First-principles data

Formula  Symmetry  Case  Theory  Remark  Result  measured
La4Zn3Bi8  I-42m  (112) face  r²SCAN+rVV10  -  surface energy γ 0.78 J m-2  -
silver titanyl phosphate  Pna21  -  r²SCAN  -  mass density 4.27 g/cc; energy above the convex hull of competing phases 17 meV atom⁻¹; cohesive energy of the solid 5.51 eV atom⁻¹  -
CuAu-type NiPt  -  (201) face  r²SCAN  -  surface energy γ 2.01 J m-2  -
In24GaAl7N32  P1  (1-10) surface  r²SCAN  -  surface energy γ 1.54 J m-2  -
ordered GaTe0.25Se0.75  Cm  elements: metals  r²SCAN  another defect is cheaper  minimum swap energy ΔE_swap over pairs of unlike atoms 3.68 eV  -
Hf3Sn  I4/mmm  -  BEEF-vdW  -  atomic volume 22.1 Å³/atom  -
Sr2ThO4  Pbam  -  GGA-PBEsol  -  formation energy -3.27 eV atom⁻¹  -
Co13Pd2  P-1  -  r²SCAN  -  theoretical bandgap 0.00 eV  -
HfZr3O  Pm-3m  -  r²SCAN  -  modulus of elasticity in shear 73 GPa; modulus of elasticity 186 GPa  -
Mg4Al3Cr4AsS16  P2/m  -  r²SCAN  -  maximum atomic magnetic moment μ_max 2.76 Bohr magnetons; magnetisation μ0M 0.00 T; magnetic energy difference ΔE = E_other − EFM (lowest-energy other order) -10 meV per magnetic atom  -
CuNbO3F  P-1  -  HSE  -  theoretical bandgap 4.03 eV  -
AlSiS  R-3m  -  r²SCAN+rVV10  -  atomic volume 21.4 Å³/atom  -
Zn3In2Se6  R3  -  HSE  -  theoretical smallest direct band-gap energy Eg,dir 1.88 eV  -
ordered Ba0.25Ca1.75Zr3O8  Cm  -  r²SCAN  -  atomic volume 14.6 Å³/atom  -
Ag2GeTe3  Imm2  (101) face  r²SCAN+rVV10  -  surface energy γ 0.39 J m-2  -
LaLuO3  Pnma  (100) surface  HSE06, as a correction to r²SCAN  -  IP (HSE06) 6.45 eV; electron affinity χ calculated with HSE06 0.08 eV  -
AgCuHgGeTe4  I-4  -  r²SCAN  -  formation energy -0.14 eV atom⁻¹  -
Zn4MnIn2Te8  I-4m2  -  r²SCAN+rVV10  -  atomic volume 31.0 Å³/atom  -
Cd2ZnS3  Cmc21  (100) face  r²SCAN+rVV10  -  surface energy γ 0.58 J m-2  -
ZrNi2Rh  Cmcm  (221) surface  r²SCAN  -  vacuum work function 4.27 eV  -
Mg3Rh  P63cm  -  r²SCAN  -  mass density 3.96 g/cc; energy above the convex hull of competing phases 4 meV atom⁻¹; cohesive energy of the solid 2.98 eV atom⁻¹; DOS at EF 0.41 per eV per atom  -
CaLa2Te4  I-42d  (100) face  r²SCAN+rVV10  -  surface energy γ 0.66 J m-2  -
Ga2Si2O7  C2/c  -  G0W0 with spin-orbit coupling  -  theoretical bandgap 7.30 eV  -
Co3GaGe2  P6/mmm  -  r²SCAN  -  atomic volume 13.7 Å³/atom  -
orthorhombic yttrium fluoride  Pnma  -  r²SCAN0  -  atomic volume 11.8 Å³/atom  volume = 11.96 Å³/atom (diffraction)
Sr2Fe2Ge2N  C2/m  -  r²SCAN  -  maximum atomic magnetic moment μ_max 2.49 Bohr magnetons; magnetisation μ0M 0.00 T; Fermi-level spin polarization magnitude 0.00 %; magnetic energy difference ΔE = E_other − EFM (lowest-energy other order) -313 meV per magnetic atom  -
SrNi4Sn2  I4/mcm  -  RPBE  +2.15 eV on another face  RPBE-calculated carbon adsorption energy ΔE_C* 2.53 eV  -
Y3In  P63/mmc  (10-13) face  r²SCAN  -  vacuum work function 3.27 eV  -
Sr2GeTe2S2  P21/m  -  HSE  -  theoretical bandgap 1.07 eV  -
Ni2ZnB  C2/m  -  r²SCAN  -  modulus of elasticity in shear 75 GPa; modulus of elasticity 199 GPa  -
Ti6Pb2O  P-3m1  -  r²SCAN  -  formation energy -0.76 eV atom⁻¹  -
LaIr2Ga2  P4/nmm  -  GGA-PBEsol  -  mass density 11.87 g/cc; DOS at EF 0.43 per eV per atom  -